DFT results

r²SCAN run on BaRhIn [P2_1/c] finished: energy of formation = -0.5 eV/atom
r²SCAN run on La3RhPd [P-1] finished: energy of formation = -0.7 eV/atom
r²SCAN run on IrGa3 [P4_2/mnm] finished: energy of formation = -0.4 eV/atom; vs measured: formation enthalpy = -165 kJ/mol, or -0.427 eV/atom (298 K, direct synthesis calorimetry)
r2SCAN+rVV10 run on Fr2TlAsCl6 [Fm-3m] finished: energy of formation = -1.6 eV/atom
r2SCAN+U run on Ba2YCr3O7 [Pmmm] finished: energy of formation = -2.7 eV/atom
r²SCAN run on CuTh2(PO4)3 [C2/c] finished: energy of formation = -2.9 eV/atom
r²SCAN run on ZnMnSnS4 [Imma] finished: energy of formation = -0.8 eV/atom
r²SCAN run on Zr2CrPd [P4/mmm] finished: energy of formation = -0.2 eV/atom
r2SCAN+rVV10 run on K2TcI4Cl2 [C2/m] finished: energy of formation = -1.2 eV/atom
r²SCAN run on Ta2Nb3Al [Cmmm] finished: energy of formation = -0.1 eV/atom
r²SCAN run on κ-Zr9Mo4P finished: energy of formation = -0.3 eV/atom
r²SCAN run on Sr2YRuO6 [Fm-3m] finished: energy of formation = -2.7 eV/atom